Simulation summary

Compound  Space group  Case  measured  Functional  Remark  Calculated smallest direct gap [eV]
BaAgInP2  C2/m  (110) surface, 8.1 Å film  -  HSE12  -  1.677
rhombohedral ZrSHCl  R3m  two-dimensional structure, 1-layer slab  -  GLLB-SC  -  3.648
La4N2O3  C2/m  (010) surface, 3.7 Å film  -  HSE  -  2.212
cubic NaO3Cl  -  (110) face, 9.3 Å thick film  -  HISS  -  7.322
orthorhombic LaBrI2  Cmcm  two-dimensional structure, 2 ML  -  HSE12s  -  3.413
cubic LiGaSi  F-43m  (110) face, 22.6 Å thick film  -  HSE  doubtful: the gap is so narrow that the bands may be crossed or inverted  0.397
Y4N2STe2  C2/m  -  -  GGA-PBEsol  -  0.814
Sb2SeTe2  P2/m  sheet, 1 layer  bulk Sb2SeTe2 (alloy, R-3m): band gap = 0.24 eV (300 K, infrared transmission)  SG4  -  0.839